Crystal, Space group, System, measured, Functional, Remark, Calculated E_gap [eV]
AgI, -, 2D sheet, -, DFT-HSE06, -, 3.21
NbFe6Ge6, P6/mmm, no spin, -, r²SCAN+rVV10, -, 0.00
B1 CTa, -, -, -, optB88-vdW, -, 0.00
tetragonal ordered ZnSe0.5Te0.5, P-4m2, -, "ZnSe0.5Te0.5 (alloy, F-43m): band gap 2.3 eV", DFT-PBEsol, -, 0.94
trigonal ordered Ta0.5Nb0.5P, P3m1, -, -, WC, -, 0.00
HfSiO4, Cmmm, -2% biaxial strain in the (001) plane, unstrained HfSiO4 (amorphous): band gap 6.0 eV, PBE0@PBE, -, 4.59
Cs2SnBr3I3, R3m, -, "Cs2SnBr3I3 (cubic, Fm-3m): band gap 1.43 eV", DFT (LDA), -, 0.47
rhombohedral Te3V2, R-3, -, -, optB86b-vdW, -, 0.00
1T-HfS2, P-3m1, -, band gap 1.96 eV, DFT-HSE06, -, 1.63
TiYO3, P3m1, at 10 GPa, "TiYO3 (Pnma) at ambient pressure: band gap 1.0 eV (Mott gap, approximate)", DFT-PBE, -, 0.00
trigonal ordered Mg0.5Zn0.5O, P3m1, "P3m1 ordering, 50% unlike pairs", Mg0.5Zn0.5O (alloy): band gap 4.5 eV (film), PBE0@PBE, -, 4.34
CuPt-type In0.5Ga0.5P, -, -, "band gap 1.85 eV (CuPt-ordered, 298 K, ordered alloy, smallest gap observed)", revPBE+D3(BJ), -, 0.87
orthorhombic Hf2N4NbTi, Pmmm, (100)-plane biaxial strain: -2%, -, RPBE, -, 0.00
orthorhombic AuSb2Sn2, Aea2, -, -, DFT-PBE, -, 0.00
defect chalcopyrite CdGa2Te4, -, -, -, DFT-HSE06, -, 1.84
rhombohedral ordered Sc0.6Al0.4N, R-3m, uniaxially strained by -1% along [0001], -, DFT-PBEsol, -, 0.15
cubic Sb2Te3Y4, P-43m, at 2 GPa, -, DFT-PBEsol, -, 0.00
CaAl2HfO6, I-42m, -, -, DFT-r2SCAN, -, 3.61
monoclinic AgCl4In, C2/m, -, -, HSE06@PBE, -, 3.28
tetragonal Ag6AuPd, P4/mmm, uniaxially strained by -1% along [001], -, DFT-PBEsol, -, 0.00
orthorhombic ordered Ge0.25Si0.75O2, Cmmm, -, -, HSE06@PBE, -, 5.55
NaLiGe2, C2/c, -, -, mBJ, -, 0.51
orthorhombic AsIn3PSb, Imm2, -, -, DFT-HSE06, -, 0.40
monoclinic Cd2MgO4Zn, Pm, "+3% strain along [001], no Poisson relaxation", -, DFT-PBEsol, -, 0.44
monoclinic Br3Sb3Si4, P21/m, -, -, rev-vdW-DF2, -, 0.00
tetragonal Cl6PRbSn2, P4/mmm, (100)-plane biaxial strain: +1.2%, -, PBE+D3(BJ), -, 0.00
monoclinic ordered ZnS0.25Se0.75, Pm, -, -, PBE0@PBE, -, 3.30
trigonal S2Se3TeZn6, P3m1, -, -, WC, -, 0.21
MoWS2Se2, P-6m2, -0.75% biaxial strain in the (0001) plane, "MoWS2Se2 (alloy, P63/mmc): optical gap 1.74 eV (nanostructure, UV-Vis absorbance)", GW (G0W0@PBE), doubtful, 1.74
trigonal Al2Ga3InN6, P3m1, (0001)-plane biaxial strain: +1.5%, -, DFT-PBE, -, 1.09
rock-salt InP, Fm-3m, -, "InP (zincblende, F-43m): band gap 1.42 eV (0 K)", DFT-HSE06, -, 0.00
tetragonal GeSeSnTe, P4mm, "+3% strain along [100], no Poisson relaxation", -, PBE0, "doubtful: the step to a band edge, which was taken from another method's bands, may not hold here", 0.51